Computed values

Cd4Zn4Se7Te [Pmm2]; HSE06; volume 26.6 Å³/atom
AlSb [Pa-3]; WC; volume 26.9 Å³/atom [measured: AlSb (F-43m): volume = 28.86 Å³/atom (diffraction)]
Ca2PdAu3In2 [#156], under an applied pressure of 2 GPa; LDA; volume 20.2 Å³/atom
InAs4Al2N7 [#160]; PBEsol; volume 14.5 Å³/atom
Mg2Y3Sn [#164]; SevenNet-0 (machine-learned potential); volume 27.3 Å³/atom
IrGe [#62], under an applied pressure of 3 GPa; PBEsol; volume 15.2 Å³/atom [measured: IrGe (Pnma) at ambient pressure: volume = 15.37 Å³/atom (diffraction)]
NaBaTiBiO6 [F-43m], +0.5% biaxial strain in the (001) plane; SevenNet-0+D3(BJ) (machine-learned potential); volume 13.7 Å³/atom
KRhGeS4 [#74]; MACE-MPA-0 (machine-learned potential); volume 22.0 Å³/atom
FeCoMn [#62], under uniaxial strain of -1% in the [010] direction; PBEsol; volume 9.9 Å³/atom
Rb2K2Zn2SnSi [Amm2]; MACE-MPA-0 (machine-learned potential); volume 35.0 Å³/atom
C12Cl8N4S2 [#12], under an applied pressure of 2 GPa; r2SCAN+D3(BJ); volume 15.0 Å³/atom
Ca2PtAu [#38], under uniaxial strain of -1.2% in the [100] direction; CHGNet 0.3.0 (machine-learned potential); volume 24.6 Å³/atom
NaMnPO5 [#2]; PET-OMat-S (machine-learned potential); volume 10.9 Å³/atom
Tl2MnGeTe4 [#121]; PBEsol; volume 29.4 Å³/atom [measured: volume = 30.70 Å³/atom (175 K, diffraction)]
W2N [#162]; PBEsol; volume 12.1 Å³/atom
Ca4Au3Sb [#139]; LDA; volume 22.9 Å³/atom
MoNi5 [#189]; SevenNet-l3i5 (machine-learned potential); volume 11.5 Å³/atom
Fr2AsOF5 [I4mm], -0.8% uniaxial strain along [110]; PBEsol; volume 21.2 Å³/atom
Ba5Ga5Si [#187]; r2SCAN; volume 30.1 Å³/atom
Sc2YAlN4 [#8]; PBEsol; volume 11.4 Å³/atom
Rh4Co5Ni [#187]; PBEsol; volume 11.9 Å³/atom
ZrAu8 [#139]; EAM (force field); volume 18.0 Å³/atom
Y2Zn17 [#166], +2.4% isotropic strain within the (0001) plane; r2SCAN; volume 16.1 Å³/atom [measured: unstrained Y2Zn17 (R-3m): volume = 16.07 Å³/atom (diffraction)]
Cu4Al [#198], +3% isotropic strain within the (001) plane; vdW-DF3-opt2; volume 12.5 Å³/atom